DFT results

Crystal & Space group & System & experiment & Functional & Remark & Result \\
\hline
Hf2VS3Te3 & P3m1 & on the lattice of Hf2NbS3Te3 & - & EV93 & - & net magnetic moment 0.14 μB per atom \\
VPtO4 & I41md & - & - & MACE-MPA-0 (machine-learned potential) & not the ground state & volume 10.8 Å³ per atom \\
Mo3IrRuAl3 & P3m1 & - & - & r²SCAN & - & resistivity from phonons at 300 K (in the basal plane) 40.51 μΩ cm; resistivity from phonons at 300 K (along c) 104.8 μΩ cm; electron-phonon coupling constant λ 0.323; electrons' mean free path at 300 K 5.485 nm \\
InGaS2 & Pmn21 & -1.6% uniaxial strain along [010] & - & r²SCAN & - & energy relative to the unstrained cell 1.649 meV/atom; uniaxial stress, positive in tension -1.381 GPa \\
TiRu2RhAl2 & Cmmm, orthorhombic & - & - & PET-OMAD-S (machine-learned potential) & - & volume 13.5 Å³ per atom \\
V2Au & C2/m & -0.8% uniaxial strain along [001] & - & GGA-PBEsol & - & volume 14.3 Å³ per atom \\
SnPb3STe2Se & Pm, monoclinic & - & - & optB88-vdW & doubtful: it includes the strain energy of another functional's geometry & energy of mixing from SnPb3STe3 and SnPb3SSe3 in the Pmm2 structure 3.822 meV/atom \\
SnGeP2 & I-42d & - & - & GGA-PBEsol & - & lowest optical phonon at the zone centre (negative if imaginary) 54.31 cm⁻¹ \\
Al4N3As & Pmm2, orthorhombic & - & - & HSE & - & lowest optical phonon at the zone centre (negative if imaginary) 129.9 cm⁻¹ \\
silver tungsten sulfide & I-42m, tetragonal & - & - & rVV10 & - & calculated band gap 1.29 eV \\
KAg2YCl6 & R-3, rhombohedral & - & - & rVV10 & - & calculated band gap 2.94 eV \\
RbCsTe & P4/nmm, tetragonal & - & - & PBEsol+D3 & - & formation energy -1.11 eV per atom \\
MgCd2Cl6 & C2/m & - & - & HSE06+D3(BJ) & - & calculated band gap 5.23 eV \\
CaIn2P2 & R-3m, rhombohedral & on the lattice of BaIn2P2 & - & r²SCAN & - & mean distance to the nearest neighbour 2.784 Å; mean distance from the Ca site to its 6 nearest neighbours 3.098 Å \\
zinc aluminate spinel & - & - & volume = 9.44 Å³/atom (diffraction) & SevenNet-0 (machine-learned potential) & - & volume 9.8 Å³ per atom \\
ScKTe2 & P-3m1, trigonal & - & - & vdW-DF2 & - & hole mass (harmonic mean over directions) 0.314 m_e; shear modulus (Hill average) 17.53 GPa; Young's modulus (Hill average) 43.59 GPa; elastic constant C11 56.19 GPa; elastic constant C12 18.16 GPa \\
Al3P2As & P-4m2, tetragonal & at 1 GPa & - & PET-OMat-S+D3(BJ) (machine-learned potential) & - & mean lattice thermal conductivity at 300 K 38.52 W/(m K); lattice thermal conductivity across the c axis at 300 K 44.65 W/(m K); lattice thermal conductivity along the c axis at 300 K 26.28 W/(m K); mean lattice thermal conductivity at 300 K with a single isotope of each element 38.52 W/(m K) \\
Mg3Pt2CuGa3 & P-62m, hexagonal & - & - & r²SCAN & - & density 8.335 g/cm³; mean distance to the nearest neighbour 2.620 Å; mean distance from the Cu site to its 9 nearest neighbours 2.607 Å \\
TaSi4C5 & P3m1, trigonal & - & - & GGA-PBEsol & - & bulk modulus 216 GPa \\
Ti3Ru & Immm & +1% biaxial strain in the (001) plane & - & HLE17 & - & density of states within about 0.2 eV of the Fermi level 1.276 states/eV per atom; mean Fermi velocity 2.490 10⁵ m/s \\
ZrPt4Sn & F-43m & on the lattice of ZrNi4Sn & - & DFT-LDA & - & density of states within about 0.2 eV of the Fermi level 0.301 states/eV per atom \\
Zn2AsI & I-42d, tetragonal & - & - & r²SCAN & - & volume 27.3 Å³ per atom \\
BaMg2Cu2 & I4/mmm, tetragonal & - & - & GGA-PBEsol & - & lowest optical phonon at the zone centre (negative if imaginary) 95.14 cm⁻¹ \\
LaY2LuO6 & P3m1, trigonal & - & - & GGA-PBEsol & - & static dielectric constant 21.9 \\